Within SCAN0, GeSi5 (I-4m2, no. 119) (under an applied pressure of 1 GPa) is found to have a computed min. direct gap of 1.938 eV. Zr3S2Se4 (P-3m1) was studied in hybrid DFT (HSE06), where its computed min. direct gap equals 1.504 eV. Within DFT-LDA, InAl4N5 (Imm2, no. 44) is found to have a computed min. direct gap of 2.253 eV. When Al0.8In0.2N (alloy, P63mc) is measured, the band gap is 4.44 eV (film, in the basal plane, 300 K, spectroscopic ellipsometry). SeOF2 (P21/m, no. 11) (under an applied pressure of 4 GPa) was studied in HSE06+D3, where its computed min. direct gap equals 5.534 eV. tetragonal PbTiO3 (P4mm) (+2.25% shear strain between [001] and [100]) was studied in rMS-RPBEl, where its computed min. direct gap equals 3.019 eV. Ga5P3As2 (Cm, no. 8) (under an applied pressure of 2 GPa) was studied in mTASK, where its computed min. direct gap equals 2.624 eV. Experiment gives GaP0.6As0.4 (alloy, F-43m) a smallest direct gap of 2.16 eV (polycrystal, 1e+17 carriers per cm³, 300 K, electroreflectance). ilmenite-type ZnGeO3 (+1.5% equibiaxial strain in (11-20)) was studied in r2SCAN+D3(BJ), where its computed min. direct gap equals 3.156 eV. Within DFT (r2SCAN), Na2HgSe2 (I4/mmm, no. 139) (-0.8% equibiaxial strain in (001)) is found to have a computed min. direct gap of 1.757 eV. RbInBr6 (P1) was studied in revTPSS, where its computed min. direct gap equals 2.510 eV. Within hybrid DFT (HSE06), Cs2Mg2Si2O7 (P-31m, no. 162) is found to have a computed min. direct gap of 6.100 eV. Pb2CdS3 (Immm) (+4.5% biaxial strain in the (001) plane) was studied in LDA (VWN), where its computed min. direct gap equals 1.023 eV. BeMg4S4Te (R3m, no. 160) was studied in HSEsol, where its computed min. direct gap equals 1.842 eV and its direction-averaged hole mass m_h (harmonic mean) equals 0.402 m0.